8H-silicon carbide / GGA-PBEsol / εs: 11 [measured: SiC (phase not stated): static permittivity = 10 (300 K)]
Ga₃AlNSbAs₂ in Pm / PET-MAD-S 1.6 (machine-learned potential) / V/N: 21 Å³/atom
SrCu₂Ge in R3̄m, on the lattice of SrCu2Sn / r²SCAN / theoretical bandgap energy: 0.0 eV
ordered In₀.₄Al₀.₆N in R3̄m, +2% uniaxial strain along [11-20], other dimensions held / r²SCAN / E_strained − E_unstrained: 5.259 meV/atom / applied uniaxial stress (σ > 0 for tension): 8.605 GPa
GaGe in Cmc2₁ / r²SCAN / formation energy per atom: 0.1 eV/atom
bct Si in I4/mmm / HSE06 / V/N: 21 Å³/atom [measured: Si (Fd-3m): volume = 20.02 Å³/atom (diffraction)]
CuSnBi in P63mc, at 2 GPa / GGA-PBEsol / lowest zone-centre optic mode frequency (negative when imaginary): 40.03 cm⁻¹
ordered TiZrGe₀.₅Si₀.₅ in P4mm / HSE06 / theoretical bandgap energy: 0.0 eV
Cs₂LiTlCl₆ in Fm3̄m, +1.5% biaxial strain in the (001) plane / AM05 / E_strained − E_unstrained: 0.780 meV/atom / average in-plane stress (tensile positive): 0.302 GPa
ordered Ga₀.₈₇₅Al₀.₁₂₅S in P3m1, -1% uniaxial strain along [11-20] / r²SCAN+D3(BJ) / E_strained − E_unstrained: 0.784 meV/atom / applied uniaxial stress (σ > 0 for tension): -1.175 GPa
CuIn₃P₂Se₂ in P4̄m2 / LAK / electron effective mass m*: 0.08 m_e
CrIr₃ in Pm3̄m / GW (G₀W₀@PBEsol) / density of states within about 0.2 eV of the Fermi energy: 0.704 states/eV per atom / degree of spin polarisation around EF: 56.84 %
ordered Ga₀.₂₅Al₀.₇₅P₀.₇₅Sb₀.₂₅ in Cm, -3% uniaxial strain along [010] / GFN1-xTB (tight binding) / E_strained − E_unstrained: 6.461 meV/atom / applied uniaxial stress (σ > 0 for tension): -3.155 GPa
PbC2Si5 in Cm / HSE06 / formation energy per atom: 0.5 eV/atom
tin ditelluride (SnTe₂) in Fdd2 / DSH / theoretical minimum direct energy gap: 1.913 eV
Cu₆TaVSe₈ in P4̄m2 / DD-r²SCANH / theoretical bandgap energy: 2.0 eV
ZnAl₄Sb₄S in R3m, +1.12% shear strain between [0001] and [1-100] / HSE06 / theoretical minimum direct energy gap: 1.089 eV / E_strained − E_unstrained: 0.299 meV/atom / shear stress σs: 0.308 GPa
rutile tin dioxide in P4₂/mnm / GGA-PBEsol / isotropic shear modulus μ (Hill approximation): 87.75 GPa / Young's modulus (Voigt–Reuss–Hill average): 228.2 GPa / single-crystal elastic constant C11: 228.7 GPa / single-crystal elastic constant C12: 161.3 GPa / single-crystal elastic constant C13: 142.8 GPa [measured: shear modulus = 101.7 GPa, Young's modulus = 236 GPa (298 K), C11 = 261.7 GPa (cassiterite (rutile structure), 298 K), C12 = 177.2 GPa (single crystal), C13 = 155.5 GPa (single crystal)]
ordered BaScAgSe₀.₅S₂.₅ in Cm / GGA-PBEsol / lowest zone-centre optic mode frequency (negative when imaginary): 14.06 cm⁻¹
SrTlB₂O₆ in R3̄ / r²SCAN / ρ_calc: 5.217 g cm⁻³ / average distance from each atom to its closest neighbor: 1.570 angstrom / lattice parameter a: 5.065 angstrom / unit-cell edge length c: 17.61 angstrom / ⟨dNN⟩ (Tl site, 6-fold coordination): 2.244 angstrom
ordered Cd₀.₂Zn₀.₈Se₀.₈Te₀.₂ in Imm2, at 1 GPa / r²SCAN / lowest zone-centre optic mode frequency (negative when imaginary): 34.76 cm⁻¹
Sc₂AuAl₃ in Pmm2 / GGA-PBEsol (remark: without LO-TO splitting) / highest-frequency Γ mode without LO–TO splitting: 384 cm⁻¹
ScAgIn₂ in Fm3̄m / r²SCAN-L / theoretical bandgap energy: 0.0 eV
BaBiAsB₂O₇ in R3 / r²SCAN+D3(BJ)-ATM / maximum zone-centre vibrational frequency of the computational cell: 1116 cm⁻¹